First-principles data

* MgTe [R-3m], +2% uniaxial strain along [11-20]: rVV10 strain energy per atom 1.322 meV per atom, σ (uniaxial, tension positive) 0.629 GPa
* Mo2TiSi3 [Amm2], +1.5% uniaxial strain along [010]: PBEsol (remark: without LO-TO splitting) highest Γ-point phonon frequency 396 cm⁻¹
* η-AuSn4 [Ccce], +3% uniaxial strain along [100]: r²SCAN length of lattice vector a 6.684 Å, unit-cell edge length b 11.81 Å, c-axis lattice parameter 6.517 Å, ρ_calc 8.675 g/cc, average nearest-neighbour interatomic distance 2.895 Å, minimum first-shell distance around Au 2.895 Å; vs measured: AuSn4 (Ccce): a = 6.547, b = 11.757, c = 6.496 Å (X-ray diffraction, on the paper's own axes); unstrained AuSn4 (η, PtSn4 type, Aea2): density = 9.2 g/cm³
* Au2MgCa [No. 123]: SCAN near-Fermi-level density of states (DOS, window half-width ≈ 0.4 eV) 0.372 states/eV per atom
* IrNbGe [No. 187]: vdW-DF-cx near-Fermi-level density of states (DOS, window half-width ≈ 0.2 eV) 0.328 states/eV per atom, Fermi velocity averaged over the Fermi surface 4.273 10⁵ m/s
* Al4ZnSb4S [No. 160]: LDA volume per atom 27 Å³/atom
* AlKSbH [No. 160]: r²SCAN hole effective mass mh* harmonically averaged over directions 0.276 m0
* Na2CuAg3Cl6 [C2], -3.6% biaxial strain in the (100) plane, other dimensions held: ωB97X calculated band gap 7.6 eV
* Ga2SeS [No. 156], ε_[1-100] = +0.5%, uniaxial: r2SCAN+D3(BJ) length of lattice vector a 3.681 Å, c-axis lattice parameter 15.77 Å, ρ_calc 4.511 g/cc, average nearest-neighbour interatomic distance 2.393 Å, minimum first-shell distance around Ga 2.354 Å, distance from gallium to the furthest atom in its first coordination sphere 2.435 Å
* SrLaAg2Ga2 [P-3m1]: MS-PBEl volume per atom 26 Å³/atom
* AlGa3Sb2PN [No. 6]: HSE06 B0 76 GPa
* ZnAg2SiO4 [No. 121]: SevenNet-0 (machine-learned potential) (remark: without LO-TO splitting) highest Γ-point phonon frequency 810 cm⁻¹
* ZrRh3 [Pm-3m], on the lattice of TiRh3: PET-OMAD-S (machine-learned potential) lowest ω_opt(Γ) (< 0 if imaginary) 190.8 cm⁻¹
* TiMgO3 [No. 36]: HSE06 calculated lowest direct band-gap energy E_dir 4.114 eV; vs measured: TiMgO3 (R-3): band gap = 3.7 eV (298 K)
* PtAgSb [No. 216]: LDA lowest ω_opt(Γ) (< 0 if imaginary) 134.2 cm⁻¹
* BiCuOTe [No. 129], ε_[100] = +0.75%, uniaxial: HSEsol+SOC calculated lowest direct band-gap energy E_dir 0.313 eV, strain energy per atom 0.353 meV per atom, σ (uniaxial, tension positive) 0.794 GPa